Mg3Cu2Ag3 (C222) / PET-OMAD-S (machine-learned potential) / V/N: 15.9 Å³/atom
NbO4V (P21/c) / DFT (PBEsol) / V/N: 10.8 Å³/atom
ordered SnS1.5Te0.5 (R-3m) / PET-OMAD-S (machine-learned potential) / V/N: 25.1 Å³/atom
STeW (R3m) / PET-MAD-S 1.6+D3(BJ) (machine-learned potential) / V/N: 21.3 Å³/atom
ScNi4N5 (P4/mmm) / MACE-MPA-0 (machine-learned potential) / V/N: 13.9 Å³/atom
Cr2In (I4/mmm) / DFT (r2SCAN) / V/N: 14.3 Å³/atom
ordered Sc0.5Ga0.5N (P4/mmm) / DFT (r2SCAN) / V/N: 10.5 Å³/atom
ordered NaBr0.25Cl0.75 (Pm-3m) / DFT (PBE) / V/N: 24.1 Å³/atom
O4STe3Zr4 (R3) / DFT (PBE) / V/N: 18.1 Å³/atom
fluorite-type Al2Cu / EAM (force field) / V/N: 15.2 Å³/atom; vs experiment: Al2Cu (I4/mcm): volume 14.96 Å³/atom (diffraction)
SbSn (I-4m2) / PET-OMat-S (machine-learned potential) / V/N: 29.2 Å³/atom; vs experiment: SbSn (Fm-3m): volume 28.79 Å³/atom (diffraction)
Al3BP4 (P-43m) / DFT (PBEsol) / V/N: 18.0 Å³/atom
CoCuSn2 (P-3m1) / PET-OMat-S (machine-learned potential) / V/N: 18.1 Å³/atom
Cs2Pb2BrCl5 (I4/mmm) / DFT (r2SCAN) / V/N: 37.3 Å³/atom
LiN4Na3NbSc (Pm) / PET-OMat-S (machine-learned potential) / V/N: 16.2 Å³/atom
Zr2CN (P4/mmm) / r2SCAN+D3(BJ)-ATM / V/N: 12.5 Å³/atom
AsK2Li (Cmcm) / DFT (LDA) / V/N: 27.9 Å³/atom
Zn6TeS2Se3 (C2) / Stillinger-Weber (force field) / V/N: 22.8 Å³/atom
NaTh3 (Pm-3m) / r2SCAN+SOC / V/N: 32.1 Å³/atom
Al2GaInN6Sc2 (C2) / PET-OMAD-S (machine-learned potential) / V/N: 10.2 Å³/atom
zinc-blende SiGe (F-43m) / MS2 / V/N: 21.4 Å³/atom
α-AlNaO2 / DFT (PBEsol) / V/N: 9.5 Å³/atom
rock-salt LuS (Fm-3m) / DFT (r2SCAN) / V/N: 19.3 Å³/atom; vs experiment: volume 18.85 Å³/atom (diffraction)
A15 AlNb3 (Pm-3n) / rev-vdW-DF2 / V/N: 17.5 Å³/atom